Simulation summary

Task: estimate the r²SCAN+rVV10 result for ordered CdTe0.75Se0.25 (space group Pmm2, orthorhombic).
Answer: formation energy -0.56 eV atom⁻¹

Task: estimate the DFT (r2SCAN) result for Bi8PtSi7O28 (space group P1).
Answer: formation energy -2.04 eV atom⁻¹

Q: What does r²SCAN+rVV10 give for YEu2 (space group P63/mmc, hexagonal)?
A: The formation energy is 0.03 eV atom⁻¹.

Task: estimate the r²SCAN+rVV10 result for SrHg2In2 (space group I4/mmm).
Answer: formation energy -0.44 eV atom⁻¹

Task: estimate the DFT (r2SCAN) result for Sn2HgMgP4 (space group I-4, tetragonal).
Answer: formation energy -0.21 eV atom⁻¹

Task: estimate the HSE06+D3 result for Bi2Se3 (space group R-3m).
Answer: formation energy -0.42 eV atom⁻¹
Experiment gives it a formation enthalpy of -139.6 kJ/mol (powder, 298 K, EMF of concentration cells).

Task: estimate the DFT (r2SCAN) result for Cu12RhO16P3 (space group P1, triclinic).
Answer: formation energy -1.07 eV atom⁻¹

Task: estimate the DFT (r2SCAN) result for Sn3Cu3Zr3H2 (space group P-62m, hexagonal).
Answer: formation energy -0.35 eV atom⁻¹

Q: What does r²SCAN+rVV10 give for In16Cd7HfGe8As32 (space group I-42m, tetragonal)?
A: The formation energy is -0.23 eV atom⁻¹.

Q: What does DFT (r2SCAN) give for eta-carbide Fe6W6C?
A: The formation energy is 0.05 eV atom⁻¹.

Q: What does DFT (r2SCAN) give for Ag2Nb4O11 (space group Cc)?
A: The formation energy is -2.42 eV atom⁻¹.

Task: estimate the DFT (r2SCAN) result for In2NiY (space group Cmcm, orthorhombic).
Answer: formation energy -0.54 eV atom⁻¹

Task: estimate the rev-vdW-DF2 result for NaTbSe2 (space group R-3m).
Answer: formation energy -1.74 eV atom⁻¹

Q: What does DFT (r2SCAN) give for PdRu3Nd2 (space group R-3m, rhombohedral)?
A: The formation energy is -0.33 eV atom⁻¹.

Q: What does DFT (r2SCAN) give for SnSr2Se3F2 (space group Pnma, orthorhombic)?
A: The formation energy is -2.35 eV atom⁻¹.

Q: What does r²SCAN+rVV10 give for RhIn31Sb32 (space group P-43m)?
A: The formation energy is -0.18 eV atom⁻¹.

Task: estimate the DFT (r2SCAN) result for Mo7AgBa24O48 (space group P-1, triclinic).
Answer: formation energy -2.68 eV atom⁻¹

Q: What does DFT (r2SCAN) give for Au4Pd4Sc (space group I4/mmm, tetragonal)?
A: The formation energy is -0.46 eV atom⁻¹.

Task: estimate the r²SCAN+rVV10 result for Ta5S2 (space group I4/mmm).
Answer: formation energy -0.61 eV atom⁻¹

Q: What does r²SCAN+U give for ZrFe8Mn7La8Ca8O48 (space group P1, triclinic)?
A: The formation energy is -2.77 eV atom⁻¹.

Task: estimate the DFT (r2SCAN) result for In2Au4La (space group I4/mmm, tetragonal).
Answer: formation energy -0.57 eV atom⁻¹

Task: estimate the DFT (r2SCAN) result for Sm5Ga2Bi (space group I4/mcm).
Answer: formation energy -0.70 eV atom⁻¹

Task: estimate the r²SCAN+rVV10 result for Y8As4S3 (space group C2/m, monoclinic).
Answer: formation energy -1.91 eV atom⁻¹

Task: estimate the HSEsol result for In20Bi12PoSe47 (space group P1, triclinic).
Answer: formation energy -0.45 eV atom⁻¹

Q: What does hybrid DFT (HSE06) give for antifluorite Rb2O?
A: The formation energy is -0.85 eV atom⁻¹.
In experiments on it, the formation enthalpy is -78.9 kcal/mol (marked doubtful in source).

Q: What does vdW-DF3-opt2 give for SnO (space group Cmce, orthorhombic)?
A: The formation energy is -1.31 eV atom⁻¹.
In experiments on SnO (P4/nmm), the formation enthalpy is -67.7 kcal/mol (291 K).

Task: estimate the r²SCANh result for Au7BiSr20O32 (space group Fmm2, orthorhombic) (spin-restricted).
Answer: formation energy -2.18 eV atom⁻¹

Q: What does DFT (r2SCAN) give for NbZrN (space group P4/nmm, tetragonal)?
A: The formation energy is -1.26 eV atom⁻¹.

Task: estimate the DFT (r2SCAN) result for Ti5Fe7O18 (space group P1, triclinic).
Answer: formation energy -2.40 eV atom⁻¹

Task: estimate the hybrid DFT (HSE06) result for Ba2Sn3S8 (space group C2/m).
Answer: formation energy -1.01 eV atom⁻¹

Q: What does DFT (r2SCAN) give for Mo6AgS8 Chevrel phase?
A: The formation energy is -0.75 eV atom⁻¹.

Q: What does hybrid DFT (HSE06) give for La4Sr3O9 (space group Cc, monoclinic)?
A: The formation energy is -3.18 eV atom⁻¹.